Benchmark for Mn3(AsO4)2 (P21/c)

### Volume
| source | value | notes |
|---|---|---|
| r2SCAN+U | 13.09 Å³/atom | calculated |
| HSE06 | 13.17 Å³/atom | calculated |
| expt. | 13.01 Å³/atom | 293 K, diffraction |